Computed values

Calculations on Ga2BaNa2O2N2 (P42/m) with HSE06 yield a theoretical smallest direct gap of 2.83 eV.
With r²SCAN+rVV10, we obtain for Cu2Tl2SiTe4 (Ibam) a volume per atom of 27.7 A^3/atom.
With r2SCAN, we obtain for W7V (110) (Im-3m) a surface formation energy of 3.49 J/m^2.
Calculations on Cd5Cs2Sb4 (Cmcm) with HSE06 yield a theoretical smallest direct gap of 0.77 eV.
Calculations on CdHg5S6 (21-30) (P31m) with r2SCAN yield a surface formation energy of 0.23 J/m^2.
With phonons alone in r²SCAN, at 300 K, we obtain for ZnPd2Ca2 (Immm) (spin-orbit: if heavy) a phonon-limited electrical resistivity at 300 K (r2SCAN, including any spin-orbit correction) of 9.12 μΩ cm and an electron mean free path λ at 300 K (r2SCAN, with any SOC correction) of 16.0 nm.
Calculations on Th3P4-type titanium(IV) nitride (carriers: electrons) with PBEsol, with the gap widened to HSE06's yield a high-frequency dielectric constant with the band gap corrected to the HSE06 value of 16.0 and a static relative permittivity εr with the bandgap opened to match HSE06 of 70.7.
With r2SCAN, we obtain for ScYO2S (0001) (P3m1) a surface formation energy of 1.11 J/m^2.
When Fe2O3 (R-3c) is measured, the density is 5.3 g/cm³ (native mineral). With r²SCAN+U, we obtain for post-perovskite Fe2O3 (Cmcm) a D_calc of 5.55 g/cc and an E_compound − E_competing phases of 176 meV/atom.
Calculations on boron monosulfide (BS) (C2/m) with r2SCAN yield a net spin moment of 0.00 μB/atom.
With r²SCAN+rVV10, we obtain for ordered In0.8Ga0.2N (10-1) (P21) a surface formation energy of 1.78 J/m^2.
Calculations on CoGa2 (P4/mmm) with r2SCAN yield a D_calc of 7.51 g/cc and an E_compound − E_competing phases of -17 meV/atom.
With OFR2, we obtain for Ni3Pt (P63/mmc) a volume per atom of 11.7 A^3/atom.
With r2SCAN, we obtain for CuLiF4 (112) (I4/mcm) a surface formation energy of 0.29 J/m^2.
With r2SCAN, we obtain for SrGe8O2 (01-12) (P-3m1) a surface formation energy of 1.06 J/m^2.
Calculations on the (101) surface of SrPbLa2Ga2O8 (P21) with r2SCAN yield a valence band maximum below the vacuum level of 5.23 eV.
With HSE06, we obtain for Cd3SrO4 (Cmmm) a theoretical smallest direct gap of 1.43 eV, a D_calc of 7.29 g/cc and an E_compound − E_competing phases of 20 meV/atom.
Calculations on Cu2CaO2 (I41/amd) with r²SCAN+U yield a volume per atom of 13.0 A^3/atom.
In experiments on NaVO3 (β, metamunirite, Pnma), the density is 2.877 g/cm³ (synthetic, specific gravity). Calculations on sodium metavanadate (NaVO3) (Cc) with r2SCAN yield a D_calc of 3.70 g/cc, an E_compound − E_competing phases of 62 meV/atom and a cohesive energy of 5.28 eV per atom.
In the lab, VF2 (P42/mnm) shows a volume of 12.44 Å³/atom (diffraction). With HSE06, we obtain for VF2 (Pbcn) a volume per atom of 12.3 A^3/atom.
Calculations on Mo3ZnBa4O12 (Im-3m) with r2SCAN yield a D_calc of 6.81 g/cc, an E_compound − E_competing phases of 12 meV/atom, a cohesive energy of 5.62 eV per atom and an electronic density of states at the Fermi level N(EF) of 0.21 per eV per atom.
Calculations on Bi24V2O41 (P222) with HSE06 yield a theoretical Eg (with SOC) of 2.48 eV.
With r²SCAN+U, we obtain for VPbO3 (I4/m) a bulk modulus B0 of 72 GPa.
Measurements on NaNbO3 (Pbcm) find a smallest direct gap of 4.45 eV (295 K, spectroscopic ellipsometry). Measurements on NaNbO3 (lueshite, Pbcm) find a density of 4.575 g/cm³ (X-ray density). Measurements on NaNbO3 (perovskite, Pbcm) find a band gap of 3.3 eV. Calculations on ilmenite sodium niobate with r²SCANh yield a theoretical smallest direct gap of 5.48 eV, a theoretical Eg (with SOC) of 5.48 eV, a D_calc of 4.28 g/cc and an E_compound − E_competing phases of -49 meV/atom.